Q: What does HSE06@PBE give for rhombohedral MgO2Zn in R3m, No. 160?
A: The calculated smallest direct gap is 3.459 eV.
In experiments on MgO2Zn (alloy, P63mc), the band gap is 4.5 eV (film).

Task: estimate the PBEsol result for LiYS2 in R-3m (on the lattice of LiScS2).
Answer: calculated smallest direct gap 2.495 eV